First-principles data

In the lab, PbHfO3 (perovskite, Pbam) at ambient pressure shows a band gap of 3.4 eV (optical measurement). According to r2SCAN meta-GGA, PbHfO₃ (lead hafnate) in I4/m, tetragonal (at 5 GPa) has a calculated minimum direct energy gap of 2.545 eV.

At the r2SCAN meta-GGA level, ZnCuPdLa in R3m, rhombohedral (-0.5% biaxial strain in the (0001) plane) shows a density of states within about 0.2 eV of the Fermi energy of 0.582 states/eV per atom, an average Fermi velocity of 5.153 10⁵ m/s, an E(ε) − E(0) of 0.451 meV per atom and a mean in-plane stress σ_∥ (positive = tensile) of -0.650 GPa.

At the r2SCAN meta-GGA level, Co₂TaY₂ in Immm, orthorhombic shows a ΔE_f of -0.1 eV/atom.

At the r2SCAN meta-GGA level, Sn₂GeS₃ in C2/c, monoclinic shows a calculated density of 4.851 g/cm3, an average nearest-neighbor distance ⟨d_NN⟩ of 2.677 Å, a lattice parameter a of 7.077 Å, a b lattice parameter of 11.96 Å, a lattice parameter c of 6.933 Å and a β (conventional cell) of 108.5 deg.

According to DFT-LDA, Cr₂Y₂C₃ in C2/m, monoclinic (remark: doubtful: it includes the strain energy of another functional's geometry) has a ΔE_f of -0.4 eV/atom.

At the HSE06@PBE level, IrTe₆Br₃ in R3̄c, rhombohedral shows a calculated energy gap of 1.6 eV.

At the r²SCAN+rVV10 level, VTi4S6Se4 in P3m1 shows a density of states within about 0.4 eV of the Fermi energy of 0.336 states/eV per atom, a DOS spin polarization near E_F of 33.89 % and a maximum spin magnetic moment on a single atom of 1.357 μB.

At the HSE06 hybrid DFT level, CoLu in Pm3̄m, cubic shows a calculated energy gap of 0.0 eV.

At the SevenNet-l3i5 (machine-learned potential) level, MnTi₇Ta₄Hf₄ in P4̄3m, cubic shows a lowest Γ-point phonon frequency excluding acoustic modes (imaginary reported as negative) of 41.96 cm⁻¹.

At the DFT (PBEsol) level, CuMo₆Ti₅ in Immm, orthorhombic shows a ΔE_f of 0.0 eV/atom.

At the r2SCAN meta-GGA level, Ruddlesden-Popper Ti₂Ca₃O₇ (at 5 GPa) shows a V/N of 12 Å³ per atom.

At the HSE06 hybrid DFT level, MnNb₄ in I4/m, tetragonal shows an elastic constant C33 of 300.1 GPa, an elastic constant C44 of 47.47 GPa, a Voigt-Reuss-Hill Poisson ratio ν_VRH of 0.402, a longitudinal sound velocity v_l (polycrystalline) of 5.373 km s⁻¹, a transverse elastic wave velocity in the polycrystal of 2.180 km s⁻¹ and a Debye characteristic temperature from elastic data of 289.0 K.

According to DFT (PBEsol), Nb₉Cr in P4/mmm, tetragonal has a V/N of 17 Å³ per atom.

At the rev-vdW-DF2 level, SnBiPS₆ in R3, rhombohedral (-1.5% biaxial strain in the (0001) plane) shows an E(ε) − E(0) of 3.575 meV per atom and a mean in-plane stress σ_∥ (positive = tensile) of -1.728 GPa.

According to SOGGA, tetragonal copper cadmium germanium selenide has a V/N of 22 Å³ per atom.

At the HISS level, C₁₂H₁₂N₂Te₂ in P1̄, triclinic (at 8 GPa) shows a calculated minimum direct energy gap of 1.954 eV and a harmonic mean of the directional hole effective masses of 0.736 m0.